Calculated properties

WCrSb2 (space group P-6m2) by DFT (PBE) (remark: not the ground state) → E_f 0.51 eV/atom
Bi2RuFeO6 (space group R3) by DFT (LDA) (remark: not the ground state) → density of states within about 0.2 eV of the Fermi energy 0.699 states/eV per atom, spin polarisation of the electronic states near the Fermi level 28.43 %, maximum local spin moment 3.645 Bohr magnetons
Ge1 O4 Zr1 (space group I-4m2), +3% isotropic strain within the (110) plane by DFT (PBE) → volume per atom 13.3 Å³/atom; vs lab value: unstrained Ge1 O4 Zr1 (I41/a): volume = 10.41 Å³/atom (diffraction)
InAl2As3 (space group P3m1) by HSE06@PBE → calculated Eg 1.58 eV
InAlSb2 (space group P-4m2), at 2 GPa by DFT (r2SCAN) → volume change -3.633 %
C1 Ge4 Pb1 Si4 (space group Cm) by PET-MAD-S 1.6 (machine-learned potential) → B0 83 GPa
Ge2 Pd3 Ru1 Si2 (space group Pm) by AM05 → density of states within about 0.2 eV of the Fermi energy 0.275 states/eV per atom
Na3 S4 Sb1 (space group I-43m) by rSCAN → directionally averaged hole effective mass (harmonic mean) 0.998 m0
ordered NaTa0.5Nb0.5O3 (space group R3) by DFT (PBEsol) (remark: doubtful) → directionally averaged hole effective mass (harmonic mean) 3.364 m0
Br1 Mg1 Nb1 P1 (space group Pmm2), cell parameters taken from MgVPBr by DFT (PBEsol) → density of states within about 0.2 eV of the Fermi energy 1.037 states/eV per atom, average Fermi velocity 1.953 10⁵ m/s
Li2O (lithium oxide) (space group Pn-3m) by vdW-DF-C09 → lowest zone-center optical phonon frequency (negative if imaginary) -108.8 1/cm
Ba4PdO6 (barium palladium oxide) (space group R-3c), +1.6% isotropic strain within the (10-10) plane by DFT (PBE) (remark: doubtful) → electron effective mass m* 2.31 m0
ordered InSe0.5S0.5 (space group Pmn2_1) by DFT (PBEsol) → transverse sound velocity vt of the polycrystalline aggregate 1.843 km/s, elastic-constant Debye temperature TD 209.9 K
AgCuAsS3 (space group Cc) by DFT (PBE) → calculated density 4.561 g cm⁻³, average nearest-neighbor distance 2.324 angstrom, unit-cell edge length a 6.658 angstrom, lattice parameter b 11.03 angstrom, lattice parameter c 7.521 angstrom, β (conventional cell) 115.4 °
ZnSnO3 (zinc tin oxide) (space group C2/m) by DFT (PBEsol) → volume per atom 12.8 Å³/atom
ScBN2 (space group C2/m) by DFT (LDA) → E_f -1.51 eV/atom